formula & symmetry & lab value & theory & remark & result \\
\hline
YTe3 & Cmcm & - & revPBE & it relaxed far from the starting structure & lattice parameter along the a axis 4.407 angstrom; cell parameter along the b axis 32.165 angstrom; cell length c 4.331 angstrom \\
NaAlGe & P4/nmm & a = 4.164, c = 7.427 Å (diffraction) & SCAN & - & lattice parameter along the a axis 4.140 angstrom; cell length c 7.308 angstrom \\
Nb5Ge3 & I4/mcm & a = 10.14, c = 5.15 Å (W5Si3 type, phase composition given as NbGe0.54) & DFT (LDA) & - & lattice parameter along the a axis 10.053 angstrom; cell length c 5.061 angstrom \\
rhombohedral BiSbTeSe₂ & R3m & a = 4.16, c = 29.41 Å (powder XRD of crushed crystals) & revPBE & it relaxed far from the starting structure & lattice parameter along the a axis 4.244 angstrom; cell length c 38.774 angstrom \\
CsCdInTe3 & C2/c & - & LAK & - & lattice parameter along the a axis 12.958 angstrom; cell parameter along the b axis 12.959 angstrom; cell length c 24.947 angstrom; ∠(a, c) 97.54 ° \\
cubic Tl₃TaS₄ & I-43m & a = 7.67 Å (diffraction) & rev-vdW-DF2 & - & lattice parameter along the a axis 7.694 angstrom \\
Na6Si3OS8 & P21/c & - & revTPSS & - & lattice parameter along the a axis 6.845 angstrom; cell parameter along the b axis 14.448 angstrom; cell length c 17.556 angstrom; ∠(a, c) 112.15 ° \\
chalcopyrite CuAlS₂ & - & a = 5.323 Å & r2SCAN+D3 & - & lattice parameter along the a axis 5.267 angstrom; cell length c 10.426 angstrom \\
hexagonal Mo₅Ge₃ & P6₃/mcm & - & DFT (PBE) & - & lattice parameter along the a axis 7.452 angstrom \\
CsCl-type CsAu & - & a = 4.262 Å (diffraction) & r2SCAN+D3 & - & lattice parameter along the a axis 4.218 angstrom \\
HgF2 & Fm-3m & a = 5.54 Å (fluorite type) & rVV10 & - & lattice parameter along the a axis 5.629 angstrom \\
orthorhombic SmCrO₃ & - & a = 5.488, b = 7.626, c = 5.354 Å (powder, X-ray diffraction, on the paper's own axes) & DFT (LDA) & - & lattice parameter along the a axis 5.436 angstrom; cell parameter along the b axis 7.495 angstrom; cell length c 5.235 angstrom \\
stolzite (PbWO₄) & - & a = 5.5, c = 12.12 Å (diffraction) & r2SCANh & - & lattice parameter along the a axis 5.476 angstrom; cell length c 12.008 angstrom \\
tetragonal Pb₂MnO₄ & P-42₁c & a = 12.773, c = 5.142 Å (diffraction) & DFT (PBE) & - & lattice parameter along the a axis 13.062 angstrom; cell length c 5.203 angstrom \\
topaz-OH (Al₂SiO₄(OH)₂) & Pnma & - & vdW-DF2 & - & lattice parameter along the a axis 9.134 angstrom; cell parameter along the b axis 8.729 angstrom; cell length c 4.761 angstrom \\
NbPt3 & P21/m & b = 5.537 Å (on the paper's own axes) & hybrid DFT (HSE06) & - & lattice parameter along the a axis 4.891 angstrom; cell parameter along the b axis 5.518 angstrom; cell length c 9.328 angstrom; ∠(a, c) 100.94 ° \\
monoclinic NaAsS₂ & P2₁/c & - & DFT (PBE) & - & lattice parameter along the a axis 5.981 angstrom; cell parameter along the b axis 11.742 angstrom; cell length c 5.642 angstrom; ∠(a, c) 88.90 ° \\
triclinic NbBr₅ & P-1 & - & MS2 & - & lattice parameter along the a axis 6.835 angstrom; cell parameter along the b axis 7.409 angstrom; cell length c 9.936 angstrom; α 109.57 °; ∠(a, c) 90.93 °; unit cell angle ∠(a, b) 116.03 ° \\
orthorhombic ErSi & Cmcm & a = 4.195, b = 10.353, c = 3.779 Å (diffraction, on the paper's own axes) & PBE+D3 & - & lattice parameter along the a axis 4.184 angstrom; cell parameter along the b axis 10.324 angstrom; cell length c 3.762 angstrom \\
monoclinic Cu2GeS3 & Cc & a = 5.3 Å (on the paper's own axes) & r2SCAN+D3 & - & lattice parameter along the a axis 6.385 angstrom; cell parameter along the b axis 11.151 angstrom; cell length c 6.402 angstrom; ∠(a, c) 109.02 ° \\
TiP-type MoC & - & a = 2.932, c = 10.97 Å (γ', TiP type, probably stabilised by oxygen or other impurities) & rVV10 & - & lattice parameter along the a axis 3.040 angstrom; cell length c 10.761 angstrom \\
C40 CrSi₂ & - & a = 4.42 Å (γ hP9) & optB88-vdW & - & lattice parameter along the a axis 4.427 angstrom; cell length c 6.371 angstrom \\
Cs2NaBiCl6 & Fm-3m & a = 10.843 Å (298 K, diffraction) & DFT (LDA) & - & lattice parameter along the a axis 10.554 angstrom \\
hexagonal VCo₃ & P6₃/mmc & a = 5.032, c = 12.27 Å (diffraction) & DFT (PBEsol) & - & lattice parameter along the a axis 4.910 angstrom \\
GdRh & Pm-3m & a = 3.435 Å (diffraction) & vdW-DF3-opt2 & - & lattice parameter along the a axis 3.430 angstrom \\
RbSc(SeO3)2 & P63mc & a = 5.593, c = 12.233 Å (298 K, diffraction) & r2SCAN+D3 & - & lattice parameter along the a axis 5.613 angstrom; cell length c 11.945 angstrom \\
orthorhombic Cs₂HgSn₃S₈ & P2₁2₁2₁ & a = 7.667, b = 12.341, c = 17.901 Å (293 K, diffraction, on the paper's own axes) & MS2 & - & lattice parameter along the a axis 7.797 angstrom; cell parameter along the b axis 12.971 angstrom; cell length c 18.095 angstrom \\
B2 RhGa & - & a = 3.01 Å (CsCl type) & rVV10 & - & lattice parameter along the a axis 3.062 angstrom \\
zinc-blende CuCl & F-43m & a = 5.406 Å (γ, cubic, 298 K) & optB86b-vdW & - & lattice parameter along the a axis 5.368 angstrom \\
hexagonal Ti₅Si₃ & P6₃/mcm & a = 7.465, c = 5.162 Å (Mn5Si3 type (D8_8), exact alloy composition not known) & revPBE & - & lattice parameter along the a axis 7.506 angstrom; cell length c 5.160 angstrom \\
antifluorite Na₂Se & - & a = 6.823 Å (antifluorite) & revTPSS & - & lattice parameter along the a axis 6.840 angstrom \\
B20 RuGe & P213 & a = 4.85 Å (cubic) & PBE0 & - & lattice parameter along the a axis 4.826 angstrom \\